First-principles data

Calculations on Fe_Mn (next to 1 Ag, 5 Mn and 8 Pd) in tetragonal Mn₄Pd₅Ag [P4/mmm] (25% Fe doping) with DFT (r2SCAN) (remark: not the ground state) yield a cell parameter a of 2.956 Å, a c lattice constant of 17.22 Å, a mean distance between the dopant and its 14 nearest neighbours of 2.823 Å and a relative change in volume per atom of -1.333 %.

With DFT (r2SCAN), we obtain for Bi substituting for Ag in chalcopyrite AgAlS2 [I-42d] (1 in 8) a cell parameter a of 5.821 Å, a c lattice constant of 10.24 Å and a relative change in volume per atom of 2.098 %.

Calculations on a (100) slab of Ba₂Ag (≈12-Å-thick layer) with DFT-PBEsol yield a cell parameter a of 4.047 Å, a length of lattice vector b of 14.71 Å, an average nearest-neighbor distance ⟨d_NN⟩ of 3.364 Å and a separation of the outermost nuclei along the surface normal of 10.13 Å.

With DFT (r2SCAN), we obtain for In_Si in monoclinic ZrSi₂O₆ [C2/c] (1/8 substitution) a cell parameter a of 9.979 Å, a length of lattice vector b of 9.278 Å, a c lattice constant of 5.484 Å, a mean distance between the dopant and its 4 nearest neighbours of 2.006 Å and a relative change in volume per atom of 3.664 %.

Calculations on Au substituting for Pd in BaPd3Ga2 [P6/mmm] (1 in 18) with DFT (r2SCAN) yield a cell parameter a of 5.830 Å, a c lattice constant of 3.949 Å, a mean distance between the dopant and its 8 nearest neighbours of 2.786 Å and a relative change in volume per atom of 0.746 %.

With DFT (r2SCAN), we obtain for Ag_Hg (site 1 of 2) in tetragonal LiHg₂AlSe₄ [I-4] (1/10 substitution) a cell parameter a of 5.877 Å, a c lattice constant of 11.98 Å, a mean distance between the dopant and its 4 nearest neighbours of 2.626 Å and a relative change in volume per atom of -0.386 %.

With DFT (r2SCAN), we obtain for Cd substituting for Sb in Ag5SbS4 [Cmc21] (1 in 4) a cell parameter a of 7.781 Å, a length of lattice vector b of 12.64 Å, a c lattice constant of 8.660 Å, a mean distance between the dopant and its 3 nearest neighbours of 2.456 Å and a relative change in volume per atom of 0.255 %.

Calculations on monoclinic Rb₂TiBr₄I₂ [C2/m] with hybrid DFT (HSE06) yield a cell parameter a of 13.59 Å, a length of lattice vector b of 7.714 Å, a c lattice constant of 7.755 Å, a volumetric mass density of 3.919 g/cm3, an average nearest-neighbor distance ⟨d_NN⟩ of 2.837 Å and a β (conventional cell) of 124.3 °.

Calculations on Lu_Sc (site 1 of 2) in rhombohedral Sc₄In₃N₇ [R3] (6.25% Lu doping) with hybrid DFT (HSE06) yield a cell parameter a of 8.542 Å, a c lattice constant of 7.912 Å, a mean distance between the dopant and its 6 nearest neighbours of 2.311 Å and a relative change in volume per atom of 0.678 %.

With DFT (r2SCAN), we obtain for CaPt3Al2 [P6/mmm] a cell parameter a of 5.594 Å, a c lattice constant of 3.900 Å, a volumetric mass density of 10.67 g/cm3, an average nearest-neighbor distance ⟨d_NN⟩ of 2.648 Å and an average distance between Pt and its 8 nearest neighbours of 2.665 Å.

With DFT (r2SCAN), we obtain for rhombohedral CaY₃Al₈ [R3m] a cell parameter a of 5.572 Å and a c lattice constant of 27.28 Å.

With DFT (r2SCAN), we obtain for orthorhombic Ga₇P₄As₃ [Imm2] a cell parameter a of 3.919 Å, a length of lattice vector b of 27.45 Å and a c lattice constant of 5.538 Å.

Calculations on trigonal Mo₃VSe₇Te [P3m1] with rVV10 yield a cell parameter a of 3.392 Å and a c lattice constant of 26.29 Å.

Calculations on Sn_Ge (3-fold site) in rhombohedral ZrGe₂N₄ [R3m] (1/8 substitution) with DFT (r2SCAN) yield a cell parameter a of 6.082 Å, a c lattice constant of 15.19 Å, a mean distance between the dopant and its 3 nearest neighbours of 2.044 Å and a relative change in volume per atom of 1.685 %.

Calculations on Sr3IrO6 [R-3] with hybrid DFT (HSE06) (remark: not the ground state) yield a cell parameter a of 9.807 Å and a c lattice constant of 11.41 Å.

With DFT (r2SCAN), we obtain for Br_Se (site 3 of 3) in monoclinic Mg₂Zn₄S₃Se₃ [Pm] (1/6 substitution) a cell parameter a of 6.974 Å, a length of lattice vector b of 4.024 Å, a c lattice constant of 9.740 Å, a mean distance between the dopant and its 4 nearest neighbours of 2.731 Å and a relative change in volume per atom of 2.639 %.

With DFT (r2SCAN), we obtain for a substitutional bismuth impurity at the iridium site in IrGe₄ [P3₁21] (1 in 6) a cell parameter a of 6.320 Å, a c lattice constant of 7.975 Å, a mean distance between the dopant and its 8 nearest neighbours of 2.988 Å and a relative change in volume per atom of 4.893 %.

Calculations on rhombohedral BaPbF₆ [R-3m] with hybrid DFT (HSE06) yield a cell parameter a of 7.654 Å and a c lattice constant of 7.650 Å. Experiment gives BaPbF6 (R-3m) a = 7.45, c = 7.53 Å (diffraction).

With DFT-PBEsol, we obtain for Co5Ni [P-62m] a cell parameter a of 4.257 Å and a c lattice constant of 3.962 Å.

With DFT (r2SCAN), we obtain for Ga substituting for Zn (9-fold site) in Y3Zn4Al7 [C2/m] (1 in 12) a cell parameter a of 15.78 Å, a length of lattice vector b of 4.171 Å, a c lattice constant of 9.801 Å, a mean distance between the dopant and its 9 nearest neighbours of 2.811 Å and a relative change in volume per atom of 0.136 %.

With DFT (r2SCAN), we obtain for Au_Cd (site 1 of 2) in tetragonal Mg₅Cd₃S₈ [P-4] (1/6 substitution) a cell parameter a of 5.713 Å, a c lattice constant of 11.50 Å, a mean distance between the dopant and its 4 nearest neighbours of 2.500 Å and a relative change in volume per atom of -0.640 %.

Calculations on C_S in 2H-NbS₂ (1/16 substitution) with rVV10 yield a cell parameter a of 3.389 Å, a c lattice constant of 11.99 Å, a mean distance between the dopant and its 3 nearest neighbours of 2.028 Å and a relative change in volume per atom of 0.615 %.

Calculations on a (100) slab of TiPd₂Sn (thickness ≈ 8 Å, indexed as {110} in the underlying tetragonal cell) with DFT-PBEsol yield a cell parameter a of 4.253 Å, a length of lattice vector b of 7.148 Å, an average nearest-neighbor distance ⟨d_NN⟩ of 2.698 Å and a separation of the outermost nuclei along the surface normal of 6.702 Å.

Calculations on As_N in tetragonal CaBe₂N₂ [I4/mcm] (1/16 substitution) with DFT (r2SCAN) yield a cell parameter a of 5.649 Å, a c lattice constant of 6.975 Å, a mean distance between the dopant and its 3 nearest neighbours of 2.002 Å and a relative change in volume per atom of 6.197 %.

Calculations on Zr_Sc in cubic CaScZn₄ [F-43m] (1/4 substitution) with DFT (r2SCAN) yield a cell parameter a of 7.536 Å, a mean distance between the dopant and its 16 nearest neighbours of 3.146 Å and a relative change in volume per atom of -0.193 %.

With DFT (r2SCAN), we obtain for Zn substituting for Ga (4-fold site) in Y2PdGa2 [C2/m] (12.5% Zn) a cell parameter a of 10.64 Å, a length of lattice vector b of 4.303 Å, a c lattice constant of 10.53 Å, a mean distance between the dopant and its 4 nearest neighbours of 2.638 Å and a relative change in volume per atom of -0.130 %.

Calculations on orthorhombic HfCo₆Zn₅ [Cmmm] with DFT-PBEsol yield a cell parameter a of 4.060 Å, a length of lattice vector b of 12.15 Å, a c lattice constant of 5.760 Å, a volumetric mass density of 10.04 g/cm3, an average nearest-neighbor distance ⟨d_NN⟩ of 2.447 Å and a shortest nearest-neighbor distance of 2.429 Å.

Calculations on Bi_Pu in trigonal Rb₂PuCl₆ [P-3m1] (25% Bi doping) with DFT-PBEsol yield a cell parameter a of 7.246 Å, a c lattice constant of 5.884 Å, a mean distance between the dopant and its 6 nearest neighbours of 2.699 Å and a relative change in volume per atom of 0.421 %.

With DFT (r2SCAN), we obtain for Si substituting for Ga in ScInGa2N4 [C2/m] (1 in 8) a cell parameter a of 10.36 Å, a length of lattice vector b of 3.107 Å, a c lattice constant of 5.357 Å, a mean distance between the dopant and its 6 nearest neighbours of 2.005 Å and a relative change in volume per atom of -0.665 %.

With DFT (r2SCAN), we obtain for Sn substituting for Sb (next to 1 Al and 3 In) in InAlPSb [P3m1] (1 in 18) a cell parameter a of 4.234 Å, a c lattice constant of 14.10 Å, a mean distance between the dopant and its 4 nearest neighbours of 2.683 Å and a relative change in volume per atom of -0.206 %.

Calculations on rhombohedral Mg₅Al₉ [R-3m] with DFT (r2SCAN) yield a cell parameter a of 5.358 Å and a c lattice constant of 32.15 Å.

Calculations on Cr_Mn in hexagonal Nb₃MnS₆ [P6₃22] (1/4 substitution) with DFT (r2SCAN) yield a cell parameter a of 5.813 Å, a c lattice constant of 12.47 Å, a mean distance between the dopant and its 6 nearest neighbours of 2.413 Å and a relative change in volume per atom of -1.083 %.